Task: estimate the GGA-PBEsol result for ordered CsLaS0.5Se1.5 (P3m1, No. 156) (+1.5% biaxial strain in (0001), no Poisson relaxation) (remark: without LO-TO splitting).
Answer: top zone-centre optical mode 218 cm^-1

Task: estimate the PET-OMat-S (machine-learned potential) result for Pb2CdSeTe2 (Imm2, No. 44).
Answer: average volume per atom 31.3 Å^3/atom

Task: estimate the vdW-DF2 result for cesium rubidium thallium fluoride (Cs2RbTlF4) (P2/m, No. 10).
Answer: Hill shear modulus 11.93 GPa, Young's modulus (Voigt–Reuss–Hill average) 31.34 GPa, VRH Poisson's ratio 0.313, longitudinal acoustic velocity (polycrystalline average) 2.956 km s⁻¹ and polycrystalline transverse sound velocity 1.542 km s⁻¹

Task: estimate the PET-OMat-S+D3(BJ) (machine-learned potential) result for CsKSe (F-43m).
Answer: lowest optical-branch frequency at the BZ center (negative for an imaginary mode) 87.51 cm^-1

Task: estimate the r²SCAN result for ZrIrZnIn (F-43m).
Answer: electronic DOS in a window of about ±0.2 eV centered on the Fermi energy 0.183 states/eV per atom and Fermi velocity averaged over the Fermi surface 2.718 10⁵ m/s

Task: estimate the GGA-PBEsol result for the Ba-Ca-La-Ir compound BaCaLa2Ir (P4/mmm, No. 123).
Answer: electronic DOS in a window of about ±0.2 eV centered on the Fermi energy 0.883 states/eV per atom, Hill shear modulus 18.60 GPa, Young's modulus (Voigt–Reuss–Hill average) 48.19 GPa, elastic stiffness coefficient c11 88.57 GPa, elastic stiffness coefficient c12 28.83 GPa and elastic stiffness coefficient c13 17.26 GPa

Q: What does LDA give for strontium bismuth oxide (SrBi2O4) (R-3m, No. 166)?
A: The heat of formation is -1.97 eV per atom.

When unstrained FePt3 (Pm-3m) is measured, the volume is 14.42 Å³/atom (diffraction).
Q: What does HSE give for isoferroplatinum (FePt3) (biaxially strained by +1.6% in the (001) plane) (remark: not the ground state)?
A: The average volume per atom is 14.9 Å^3/atom.

Task: estimate the MACE-MPA-0 (machine-learned potential) result for calcium magnesium selenide (CaMg5Se6) (Cm, No. 8).
Answer: bulk modulus B0 46 GPa

Task: estimate the PET-OMat-S (machine-learned potential) result for the Rb-Li-Bi compound Rb2LiBi (Cmcm, No. 63) (biaxially strained by -2% in the (001) plane).
Answer: average volume per atom 41.7 Å^3/atom

Q: What does MACE-MPA-0 (machine-learned potential) give for the Pt-Co-Al compound Pt2CoAl (P4/mmm, No. 123)?
A: The lowest optical-branch frequency at the BZ center (negative for an imaginary mode) is 80.26 cm^-1.

Q: What does r²SCAN+rVV10 give for the Au-Ag-Al compound Au5AgAl (P4/mmm, No. 123) (remark: doubtful: it includes the strain energy of another functional's geometry)?
A: The heat of formation is -0.16 eV per atom.

Q: What does HSE give for the Co-Ru-Au compound CoRuAu2 (I-4m2, No. 119)?
A: The net magnetization is 1.14 μ_B/atom.

Task: estimate the r²SCAN+D3(BJ) result for VSn2S6 (R-3).
Answer: average volume per atom 21.3 Å^3/atom

Q: What does LDA give for IrCuAl2 (Fm-3m)?
A: The lowest optical-branch frequency at the BZ center (negative for an imaginary mode) is 121.9 cm^-1.

Q: What does r²SCAN+D3(BJ) give for YSeF (P4/nmm, No. 129)?
A: The harmonic average of the effective mass of holes over crystal directions is 0.453 m_e.